First-principles data

- InRh₄NbMg₂ [P4/mmm, #123], neutral indium-on-niobium antisite defect, vs. pure elements, 32 atoms/cell: PBEsol formation energy -0.07 eV
- nickelous oxide [R3̄m, #166], calcium substituting for nickel, 1 out of 14: PBEsol+SOC net spin moment of the cell 1.997 μB, largest spin moment on one atom 1.285 μB, largest orbital moment on one atom, in size 0.126 μB
- cubic Laves phase LaAl2 [Fd-3m], Pb substituting for Al, 1 in 32: r²SCAN+SOC substitution energy 0.33 eV
- NbHfCN (112̄0) surface [P3m1, #156], 6.2-Å-thick slab: r2SCAN density of states within about 0.2 eV of the Fermi level 0.528 states/eV per atom
- CoCu2Al2 [R3m], In substituting for Al (next to 9 Al and 3 Co), 1 in 14: N12 density of states within about 0.4 eV of the Fermi level 0.653 states/eV per atom, spin polarisation near the Fermi level -33.02 %, net spin moment of the cell 6.212 μB, largest spin moment on one atom 1.071 μB
- SnPd₆Ca₂ (0001) surface [P3̄m1, #164], 17.9-Å-thick slab: HSE06 (remark: doubtful) work function 4.45 eV
- AuCuKRbCl₂Br₄ [I4̄m2, #119]: MACE-MPA-0+D3(BJ) (machine-learned potential) energy of mixing from Rb2CuAuCl2Br4 and K2CuAuCl2Br4 in the I4/mmm structure 0.519 meV/atom
- Al, (0001) film, about 14 Å thick, with In for the outermost Al: r2SCAN (remark: doubtful) density of states within about 0.2 eV of the Fermi level 0.426 states/eV per atom
- In₂ZnSSe₃ [P1, #1], antimony substituting for selenium (site 2 of 3), 1 out of 15: HSE06 calculated widest gap near the Fermi level 1.040 eV, calculated gap between filled and empty levels 1.040 eV, net spin moment of the cell 1 μB, largest spin moment on one atom 0.354 μB
- Zn₂Cd₄S₅Te [P3m1, #156], neutral cadmium-on-zinc antisite defect (next to 4 S), 36 atoms/cell: r2SCAN mean outward shift of the defect site's first shell of neighbours 0.156 Å, largest shift of a host atom 0.160 Å
- W₉Nb₃S₁₆Cl₂Te₆ [Cm, #8], well-separated dopants: SG4 density of states within about 0.4 eV of the Fermi level 0.228 states/eV per atom
- Hf₅CN₄ [C2/m, #12]: LDA density of states within about 0.2 eV of the Fermi level 0.268 states/eV per atom
- scheelite lutetium vanadate, silver substituting for vanadium, 1 out of 4: r²SCAN50 (remark: doubtful) calculated widest gap near the Fermi level 5.194 eV; vs measured: undoped LuVO4 (I41/amd): band gap = 3.76 eV (optical absorption)
- Ir₅Ta (1 0 0) surface [Cmmm, #65], 7.7-Å-thick slab: HSE06 density of states within about 0.2 eV of the Fermi level 0.735 states/eV per atom
- Zr₂Hf₄C₃N₃ [Pmm2, #25], neutral missing zirconium atom (site 2 of 2), 24 atoms/cell: HSE06 density of states within about 0.4 eV of the Fermi level 0.106 states/eV per atom
- As₂Sb₂Se₃ [C2/m, #12]: rVV10 volume 26.7 Å³ per atom
- BiSr₄Te₂Br [I4/mmm, #139]: PBEsol lowest optical phonon at the zone centre (negative if imaginary) 43.71 cm⁻¹
- Na₂CsSbSe₄ [I4̄2m, #121], neutral antimony-on-sodium antisite defect, vs. pure elements, 32 atoms/cell: r²SCAN+D3(BJ) formation energy 3.43 eV
- ZnCu₂PdY₄, (11-20) film, ~7 Å slab cut parallel to the {110} planes of the cubic parent structure: PBEsol lattice constant a 8.469 Å, lattice constant b 8.481 Å, mean distance to the nearest neighbour 2.880 Å, height between the outermost atoms 4.919 Å
- L21 AlCo₂Mn, nickel substituting for cobalt, 6.25% Ni-doped: PBEsol+DMFT largest lasting moment of a d shell in the paramagnet 3.239 μB, largest instantaneous moment of a d shell 3.460 μB
- PbAt₂ [R3̄m, #166], sheet, 1 ML: r²SCAN+rVV10 cleavage energy 0.20 J/m²
- NbK₃Se₂Te₂ [Fmm2, #42]: HSE06 calculated widest gap near the Fermi level 1.999 eV, calculated gap between filled and empty levels 1.999 eV
- trilithium tantalate [I4̄3m, #217]: MACE-MPA-0 (machine-learned potential) volume 9.6 Å³ per atom; vs measured: Li3TaO4 (C2/c): volume = 9.43 Å³/atom (293 K, diffraction)
- ordered In₀.₆Ga₀.₄P₀.₈Sb₀.₂ (0 1 0) surface [Cm, #8], 4.1-Å-thick slab: HSE06 electron affinity 3.37 eV
- PtCoFe (1 0 0) surface [I4mm, #107], 6.7-Å-thick slab: PBEsol magnetic moment 1.68 μB per atom
- RhTa (0 0 1) surface [P4/nmm, #129], 6.0-Å-thick slab: HSE06 work function 4.07 eV
- TiSi7C8 [Cm], neutral Si vacancy (site 2 of 7), 32-atom cell, from the pure elements: r2SCAN (remark: doubtful: the cell, or its vacuum, may be too small for this result) formation energy 5.93 eV
- Ni₅TiSi [P4/mmm, #123], neutral missing nickel atom (11-fold site), 28 atoms/cell: r2SCAN mean outward shift of the defect site's first shell of neighbours -0.017 Å, largest shift of a host atom 0.106 Å
- MgCr6P4 [P-6m2], neutral Cr-on-P antisite (6-fold site), 33-atom cell, from the pure elements: r2SCAN (remark: doubtful: it includes the strain energy of another functional's geometry) formation energy 3.64 eV
- pyrite-type rhodium(IV) oxide (1 1 0) surface, 5.1-Å-thick slab: PBEsol density of states within about 0.2 eV of the Fermi level 0.717 states/eV per atom
- TiWHf₂C₄ [R3m, #160], neutral missing carbon atom (next to 3 Hf and 3 Ti), 32 atoms/cell: PBEsol density of states within about 0.4 eV of the Fermi level 0.284 states/eV per atom
- copper(II) aluminate [I4₁/amd, #141]: OFR2 density of states within about 0.4 eV of the Fermi level 0.450 states/eV per atom, spin polarisation near the Fermi level -83.55 %, largest spin moment on one atom 0.644 μB